At the r2SCAN+U level, O6SnSr2V [P21/c, no. 14] shows a band gap pressure coefficient of -8.0 meV/GPa, a calculated band gap volume deformation potential of 1.37 eV, a calculated dE_g^dir/d ln V of 1.48 eV, a logarithmic volume derivative of the magnetic moment of 0.43 and a bulk modulus of 172 GPa.

At the DFT-r2SCAN level, LaSnSbO6 [P312] shows a band gap pressure coefficient of 44.2 meV/GPa, a calculated band gap volume deformation potential of -5.95 eV, a calculated dE_g^dir/d ln V of -5.37 eV and a bulk modulus of 135 GPa.

According to r2SCAN+U, CaMg6NiO8 [P4/mmm, no. 123] has a band gap pressure coefficient of 6.3 meV/GPa, a calculated band gap volume deformation potential of -1.00 eV, a logarithmic volume derivative of the magnetic moment of 0.04 and a bulk modulus of 160 GPa.

According to r2SCAN+U, Co3Cr4LaO12 [Im-3, no. 204] has a band gap pressure coefficient of 4.1 meV/GPa, a calculated band gap volume deformation potential of -0.91 eV, a calculated dE_g^dir/d ln V of -1.32 eV, a logarithmic volume derivative of the magnetic moment of 0.40 and a bulk modulus of 222 GPa.

According to r2SCAN+rVV10, C12H8CuI2N2O4 [P21/c, no. 14] has a band gap pressure coefficient of -29.0 meV/GPa, a calculated band gap volume deformation potential of 0.44 eV, a calculated dE_g^dir/d ln V of 0.32 eV and a bulk modulus of 15.1 GPa.

At the r2SCAN+U level, 15R-BaMnO3 [R-3m] shows a band gap pressure coefficient of 31.3 meV/GPa, a calculated band gap volume deformation potential of -3.37 eV, a calculated dE_g^dir/d ln V of -2.81 eV, a logarithmic volume derivative of the magnetic moment of 0.37 and a bulk modulus of 108 GPa.

According to DFT-r2SCAN, CaV2O6 [P-31m] has a band gap pressure coefficient of 5.3 meV/GPa, a calculated band gap volume deformation potential of -0.58 eV, a calculated dE_g^dir/d ln V of -0.44 eV and a bulk modulus of 111 GPa. Measurements on CaV2O6 (C2/m) find a bulk modulus of 49.1 GPa (powder, high-pressure synchrotron X-ray diffraction).

At the DFT-r2SCAN level, BaCaF4 [P4/mmm] shows a band gap pressure coefficient of 19.4 meV/GPa, a calculated band gap volume deformation potential of -1.37 eV, a calculated dE_g^dir/d ln V of -2.29 eV and a bulk modulus of 71.0 GPa.